Calculated properties

Q: What does PBEsol give for O6 Si1 Sn1 Zn2 (R$\bar{3}$)?
A: The reciprocal of the direction-averaged inverse hole effective mass is 2.772 m0.

Task: estimate the EAM (force field) result for Co1 Fe1 Pt2 (Pmmm) (remark: without LO-TO splitting).
Answer: highest optical phonon frequency at Γ 240 cm^-1

Task: estimate the PBEsol result for MgCdZn2O4 (Cm).
Answer: lowest zone-centre optic mode frequency (negative when imaginary) 64.98 cm^-1

Task: estimate the r2SCAN+rVV10 result for a (110)-oriented Fe4 Ni1 surface (I4/m) (film thickness 13.5 Å).
Answer: work function φ 4.0 eV

Task: estimate the SCAN result for 2H-MoTe2 (P63/mmc).
Answer: theoretical lowest direct bandgap 1.113 eV
Experiment gives it a smallest direct gap of 1.06 eV (spectroscopic ellipsometry).

Task: estimate the revPBE result for a (001)-oriented As2 Hf1 Ni4 surface (P4$_2$/mnm) (film thickness 7.5 Å) (remark: doubtful: it includes the strain energy of another functional's geometry).
Answer: surface energy per unit area 1.5 J/m^2

Q: What does PBEsol give for a (101)-oriented Fe1 O1 surface (P4$_2$/mmc) (film thickness 4.8 Å) (remark: not the ground state)?
A: The work function φ is 5.2 eV.
Measurements on Fe1 O1 (NaCl type, Fm-3m) find a work function of 3.85 eV.

Q: What does PBE+D3(BJ) give for a thin film exposing the (11$\bar{2}$0) face of Cd2 Sb2 Sr1 (roughly 9 angstroms thick)?
A: The ionization energy is 3.9 eV.